Calculated properties

crystal & space group & system & measured & functional & theoretical bandgap [eV] \\
\hline
PbTi$_2$SiO$_8$ & No. 156 & P = 4 GPa & - & PBEsol0 & 4.42 \\
RbAlSiO$_4$ & No. 173 & - & - & HSE06@PBE & 6.40 \\
Sr$_2$GaNbO$_6$ & No. 225 & - & Sr2GaNbO6 (I4/m): band gap = 3.8 eV (powder, diffuse reflectance) & WC & 3.39 \\
zirconium mononitride & No. 187 & in the unit cell of NbN & unstrained ZrN (NaCl type, Fm-3m): band gap = 0 eV (a metal, no gap) & DFT-PBE & 0.00 \\
HfGe2TiO8 & Pmm2 & +3% uniaxial strain along [010] & - & PBE+D3(BJ) & 2.03 \\
MgHg$_3$Ge$_2$Se$_8$ & No. 5 & under biaxial strain of +1.6% in the (001) plane & - & DFT-HSE06 & 1.25 \\
TiFePtNi & No. 47 & in the unit cell of MnFePtNi & - & DFT (LDA) & 0.00 \\
GaAlN$_2$ & No. 156 & - & - & PW91 & 2.91 \\